DFT results

Crystal; Symmetry; System; Functional; Computed band gap [eV]; expt.
Mg31PtC48; Cm; -; HSE06 hybrid DFT; 2.05; -
Nb2CrB2; P4/mbm, #127; -; DFT (PBEsol); 0.00; -
CuCd2GaTe4; I-4, #82; -; r2SCANh; 1.30; -
ordered Mg0.25Zn0.75Te; Pmn21, #31; -; DD-r2SCANH with spin-orbit coupling; 2.58; Mg0.25Zn0.75Te (alloy, F-43m): band gap = 2.4 eV (UV-vis-NIR transmittance)
Ba24NiMo7O48; P1, #1; -; HSE06 hybrid DFT; 1.92; -
MgSb4Se7; C2/m, #12; -; r2SCAN+rVV10; 0.53; -
YBi3S6; P21/m; -; HSE06 hybrid DFT; 1.79; -
La2Ru3Ge5; Ibam, #72; -; r2SCAN meta-GGA; 0.00; -
Gd8Lu7YO24; P-1, #2; -; HSE06 hybrid DFT; 6.09; -
NaSbTe2; R-3m, #166; -; HSE06 hybrid DFT; 1.14; NaSbTe2 (alloy, Fm-3m): band gap = 0.47 eV
Cd11Zn4AuTe16; I-42m, #121; -; r2SCAN+rVV10; 0.00; -
CaSbF5; Cc, #9; -; DD-r2SCANH with spin-orbit coupling; 8.40; -
arsenopyrite-type RuSbTe; -; -; HSE06 hybrid DFT; 1.50; band gap = 0.5 eV (thermal gap, from data above 500 K, resistivity vs temperature)
hexagonal NiSe; P63/mmc, #194; -; r2SCAN+rVV10; 0.17; -
Hg8Cd7PdO16; C2/m; no spin; HSE06 hybrid DFT; 2.00; -
Ba2NF; R-3m, #166; -; HSE06 hybrid DFT; 1.86; -